With DFT (r2SCAN), we obtain for Ga5As2Sb3 [R3m] (+1.5% biaxial strain in the (0001) plane, other dimensions held) a density of states within about 0.2 eV of the Fermi level of 0.028 states/eV per atom, an energy relative to the unstrained cell of 4.963 meV/atom and a mean in-plane stress, positive in tension of 2.043 GPa. Calculations on CuV2O6 (copper metavanadate) [P-1] with DFT (PBEsol) yield a largest spin moment on one atom of 0.543 μB. In the lab, CuV2O6 (P-1) shows an ordered moment of 0.72 μB (for Cu, assuming one of two possible magnetic structures, extrapolated to 0 K, by neutron diffraction, on a powder). Calculations on La4SeS4 [C2/m] with DFT (r2SCAN) yield a volume of 29.6 Å³/atom. With HSE06+D3(BJ), we obtain for C3Cl3BrN2S3 [P21/m] (remark: doubtful) a hole mass (harmonic mean over directions) of 4.691 m_e. Calculations on CS2 [Pbcn] with HSE06+D3 yield a calculated band gap of 4.07 eV. With HSEsol, we obtain for Co4Ga3Al [R-3m] (at 1.5 GPa) a density of states within about 0.2 eV of the Fermi level of 0.243 states/eV per atom. Calculations on BiInS3 [R3m] (on the lattice of BiInSe3) with r2SCAN+D4 (remark: doubtful) yield a hole mass (harmonic mean over directions) of 1.137 m_e. Calculations on C13H11Br2N2Sb [Cm] (+1% biaxial strain in the (001) plane) with DFT (LDA) (remark: doubtful: the cell may not be fully relaxed) yield a mean electron mass of 3.94 m_e. With PET-OMat-S (machine-learned potential), we obtain for PbZn4Te5 [R-3m] (at 2 GPa) a volume of 25.2 Å³/atom. With DFT (r2SCAN), we obtain for Zr2TiWN4 [C2/m] an energy of formation of -1.48 eV/atom. Calculations on ZnHfO3 [R-3] with PET-OMat-S (machine-learned potential) (remark: without LO-TO splitting) yield a top optical phonon of 641 cm-1. Calculations on YCo2Si2 [I4/mmm] with MS0 yield a density of states within about 0.4 eV of the Fermi level of 0.359 states/eV per atom. Calculations on Ti4InGeN2 [P-6m2] with PET-MAD-S 1.6 (machine-learned potential) yield a volume of 13.6 Å³/atom. Calculations on Ba2CuO2F [R-3m] with DFT (PBEsol) yield an energy of formation of -2.40 eV/atom. With MVS, we obtain for Ba3Ag3AuIn2 [Cm] (+1% biaxial strain in the (100) plane, other dimensions held) a calculated band gap of 0.00 eV. With SevenNet-0+D3(BJ) (machine-learned potential), we obtain for In2BiSb [P-4m2] a shear modulus (Hill average) of 10.44 GPa, a Young's modulus (Hill average) of 28.75 GPa, an elastic constant C11 of 53.40 GPa, an elastic constant C12 of 28.15 GPa, an elastic constant C13 of 34.09 GPa and an elastic constant C33 of 50.86 GPa. With hybrid DFT (HSE06), we obtain for cubic tungsten trioxide a volume of 13.6 Å³/atom. When WO3 (P21/c) is measured, the volume is 13.22 Å³/atom (diffraction). Calculations on Hf2IrSi2 [C2/m] (at 8 GPa) with DFT (LDA) yield a density of states within about 0.2 eV of the Fermi level of 0.467 states/eV per atom. Calculations on SrTl2MoWO8 [R3m] with DFT (PBEsol) yield an energy of formation of -2.05 eV/atom. Calculations on Fe3CoNi4 [C2/m] with MACE-MPA-0 (machine-learned potential) (remark: without LO-TO splitting) yield a top optical phonon of 249 cm-1. With r2SCAN+SOC, we obtain for Ti3Sn [Pm-3m] (-0.8% biaxial strain in the (001) plane) an energy relative to the unstrained cell of 0.731 meV/atom and a mean in-plane stress, positive in tension of -0.730 GPa. With HSE12s, we obtain for Fe5PtPdNi3 [Amm2] a density of states within about 0.2 eV of the Fermi level of 0.332 states/eV per atom, a spin polarisation near the Fermi level of -45.29 % and a largest spin moment on one atom of 3.531 μB. With DFT (r2SCAN), we obtain for delta′-niobium nitride (+3.38% shear strain between [0001] and [1-100]) a mean distance to the nearest neighbour of 2.179 Å, a shortest distance from N to its first shell of neighbours of 2.175 Å and a longest distance from N to its first shell of neighbours of 2.249 Å. With DFT (r2SCAN), we obtain for Lu2SSe2 [C2/m] (C2/m order) a volume of 26.6 Å³/atom.